RbReO4 (I41/a): theory against experiment

Formation energy: calculated: optB86b-vdW -2.026 eV/atom; AM05 -1.943 eV/atom; PBEsol -1.927 eV/atom; r2SCAN+rVV10 -2.058 eV/atom; r2SCAN -2.05 eV/atom; HSE06 -1.875 eV/atom; SevenNet-0 (machine-learned potential) -1.935 eV/atom; PBE -1.949 eV/atom | lab: -1102.9 kJ/mol, or -1.9051 eV/atom (formation enthalpy, 298 K); -256.9 kcal/mol, or -1.857 eV/atom (formation enthalpy, 298 K)
Bulk modulus: calculated: r2SCAN 22 GPa; r2SCAN+rVV10 27 GPa | lab: 19.5 GPa (synchrotron powder XRD in a diamond-anvil cell)
Lattice constant a: calculated: HSE06 5.965 Å; r2SCAN 5.889 Å; PBE 5.997 Å | lab: 5.815 Å (H0_4); 5.805 Å (scheelite type)